Simulation summary

## ordered KTa0.75Nb0.25O3 (Im-3m)
MACE-MPA-0 (machine-learned potential) results
atomic volume: 13 Å3/atom

## CoGa3Ge2Sc3 (P-62m), +0.75% [1-100] uniaxial strain
DFT (PBEsol) results
calculated bandgap energy: 0.0 eV

## CeCo3B2 (P6/mmm), +3% biaxial strain in the (0001) plane
r2SCAN meta-GGA results
unit cell dimension a: 5.171 angstrom
unit-cell parameter c: 2.878 angstrom
density ρ: 8.434 g/cm³
average nearest-neighbor distance: 2.208 angstrom
minimum distance from B to its nearest neighbors: 2.073 angstrom
longest B bond length in the first coordination shell: 2.073 angstrom
expt.: unstrained CeCo3B2 (P6/mmm): a = 5.058 Å (298 K)

## Cs3Rb2CuBiSb (R3m), at 6 GPa
BEEF-vdW results
effective mass of electrons: 0.48 mₑ

## Mg2Sb2O7 (C2/m)
r2SCAN meta-GGA results
effective mass of electrons: 0.36 mₑ

## A15 trivanadium silicide (Pm-3n)
HSE06 hybrid DFT results
remark: doubtful: the average over energy may be far from the value at the Fermi level itself, and can even change the other way
density of states N(E) averaged over approximately EF ± 0.2 eV: 0.977 states/eV per atom

## Hf4Ni3Zn (P4/mmm)
DFT (PBEsol) results
atomic volume: 16 Å3/atom

## PdSb3Sc2 (P-4m2), (001) plane strained biaxially by +1.5%, remaining dimensions unchanged
r2SCAN meta-GGA results
average nearest-neighbor distance: 2.949 angstrom
minimum distance from Sb to its nearest neighbors: 2.817 angstrom
longest Sb bond length in the first coordination shell: 3.511 angstrom

## CsSrP (P4/nmm)
MACE-MPA-0 (machine-learned potential) results
GH: 10.03 GPa
polycrystalline Young's modulus (Hill): 25.99 GPa
elastic stiffness constant C11: 38.69 GPa
elastic stiffness constant C12: 7.18 GPa
elastic stiffness constant C13: 16.19 GPa
elastic stiffness constant C33: 34.48 GPa

## ferruccite (NaBF4) (Cmcm), +2.4% uniaxial strain along [001]
DFT (PBEsol) results
atomic volume: 12 Å3/atom
expt.: unstrained NaBF4 (Cmcm): volume 12.11 Å³/atom (diffraction)

## SrTlO6I (P312)
HSE06 hybrid DFT results
calculated bandgap energy: 3.4 eV

## GePdSe4 (P2/m)
PBEsol+DMFT results
largest long-lived d-shell local moment in the paramagnetic state: 0.036 μ_B
maximum equal-time d-shell moment: 0.961 μ_B
quasiparticle mass enhancement: 1.012